Q: What does r²SCAN give for Ni9Zn7B4 (Cm, #8)?
A: The cell volume per atom is 10.5 A^3/atom.

Task: estimate the HSE06+D3 result for InSbTe3 (R3m, #160).
Answer: formation energy from the elements -0.24 eV/atom

Task: estimate the PBE result for HoFe4Ge2 (Pnnm).
Answer: bulk modulus K 126 GPa

Task: estimate the the RPA on the volume (on PBEsol's orbitals) result for BaSnS2 (P21/c, #14).
Answer: RPA atomic volume 28.81 A^3/atom
Experiment gives it a volume of 28.57 Å³/atom (diffraction).

Task: estimate the r2SCAN+rVV10 result for spinel MgSc2S4.
Answer: reaction energy for loss of solid sulfur 1.96 eV per S atom and mass of sulfur liberated in step 1 relative to initial sample mass 4.6 %

Task: estimate the r²SCAN result for Cr2OsSi (F-43m, #216).
Answer: maximum local magnetic moment 2.41 Bohr magnetons, μ_0M_s 0.00 T, Fermi-level spin polarization magnitude 98 % and magnetic energy difference ΔE = E_other − E_FM (lowest-energy other order) -221 meV per magnetic atom

Task: estimate the r²SCAN result for BaTc2Ge2 (I4/mmm, #139).
Answer: cell volume per atom 22.0 A^3/atom

Task: estimate the r2SCAN+U result for NiFeCrO4 (Imma, #74).
Answer: calculated density 5.33 g/cm³ and energy above the convex hull of competing phases -27 meV atom⁻¹

Q: What does PBE give for FeVO4 (P2/c, #13)?
A: The maximum local magnetic moment is 3.53 Bohr magnetons, the μ_0M_s is 0.00 T and the magnetic energy difference ΔE = E_other − E_FM (lowest-energy other order) is -70 meV per magnetic atom.
As measured, FeVO4 (P-1) has an ordered moment of 4.51 μB (for Fe, the largest of three sites, along the ellipse's major axis, at 2 K, by neutron diffraction).

Q: What does r²SCAN give for Ra4Pa2O9 (P21/c, #14) (treated as non-magnetic)?
A: The calculated density is 8.65 g/cm³ and the cohesive energy is 6.33 eV/atom.

Task: estimate the r2SCAN+rVV10 result for Li2PtTe (F-43m).
Answer: cell volume per atom 16.2 A^3/atom

Task: estimate the HSE06+D3 result for CuGaBr4 (P-42c, #112).
Answer: magnetic moment 0.00 Bohr magnetons per atom